| compound | symmetry | case | experiment | functional | remark | result |
|---|---|---|---|---|---|---|
| Sn2Ge2SSe3 | R3m | - | - | TPSSh | - | computed direct band gap 0.601 eV |
| monoclinic AcGaLi2SSe3 | Cm | - | - | r²SCAN | - | computed direct band gap 2.394 eV |
| AcScTeO6 | P312 | - | - | r²SCANh | - | computed direct band gap 4.641 eV |
| tetragonal Ag3BiS4 | I-42m | - | - | HSE | doubtful | computed direct band gap 0.242 eV |
| Sr2AlNbO6 | Fm-3m | +2% biaxial strain in the (001) plane | - | HSE | - | computed direct band gap 4.475 eV; energy difference ΔE with respect to the unstrained lattice 9.040 meV/atom; mean in-plane stress σ∥ (positive = tensile) 6.182 GPa |
| rhombohedral AsBi3Te6 | R3m | - | - | evGW0@r²SCAN | - | computed direct band gap 0.590 eV |
| trigonal Al2CaGe2O8 | P-3 | - | - | GGA-PBEsol | - | computed direct band gap 3.799 eV |
| orthorhombic B2C2Mg | Pnnm | [010]–[001] shear strain: +1.8% | - | HSE | - | computed direct band gap 2.621 eV |
| spinel zinc gallate | - | - | - | HSE | - | computed direct band gap 4.609 eV |
| monoclinic Cu2HgSSe3Ti | Cm | [001]–[010] shear strain: +3% | - | HSE | - | computed direct band gap 1.246 eV |
| orthorhombic CdInScSe3 | Cmcm | - | - | r²SCAN0 | doubtful: this method may have relaxed the cell to another structure than the given one | computed direct band gap 2.860 eV |
| ScGaZnO4 | R3m | -0.75% biaxial strain in the (0001) plane | - | HISS | - | computed direct band gap 5.141 eV |
| rhombohedral Be2Cd2HgS5 | R3m | - | - | r²SCAN | - | computed direct band gap 1.387 eV |
| tetragonal BeHg2Se5Zn2 | I-4m2 | - | - | r²SCAN | - | computed direct band gap 0.842 eV |
| tetragonal ordered CdSe0.5Te0.5 | P-4m2 | uniaxial [001] strain of -1.5% | - | PBE0 | - | computed direct band gap 1.783 eV |
| orthorhombic Al3As2InSb2 | Amm2 | - | - | HISS | - | computed direct band gap 1.238 eV; orientationally averaged effective hole mass (harmonic average) 0.199 m0 |
| rhombohedral As4Ir4SSe3 | R3 | - | - | SCAN+rVV10 | - | computed direct band gap 2.144 eV |
| orthorhombic KPSSe2 | Immm | - | - | HSE | - | computed direct band gap 2.161 eV |
| AlB4N4P | R3m | +3.6% shear strain between [11-20] and [1-100] | - | HISS | doubtful | computed direct band gap 2.690 eV |
| SiGe | R-3m | +3% biaxial strain in the (11-20) plane, other dimensions held | - | HSE | - | computed direct band gap 1.147 eV |
| trigonal Cl6GeTlY | P312 | - | - | HSE | - | computed direct band gap 4.827 eV; orientationally averaged effective hole mass (harmonic average) 2.203 m0 |
| orthorhombic Cd2HgS2Te | Imm2 | ε_biax = -1.5% in the (010) plane | - | HSE | - | computed direct band gap 0.845 eV; energy difference ΔE with respect to the unstrained lattice 3.358 meV/atom; mean in-plane stress σ∥ (positive = tensile) -1.253 GPa |
| SiC | P-6m2 | -1% uniaxial strain along [0001] | unstrained SiC (cubic, F-43m): smallest direct gap = 6.0 eV (300 K) | HSE12 | - | computed direct band gap 3.052 eV |
| rock-salt magnesium telluride | - | - | MgTe (F-43m): band gap = 3.5 eV (quoted in the Experimental column of Table 1) | HSE | - | computed direct band gap 3.025 eV |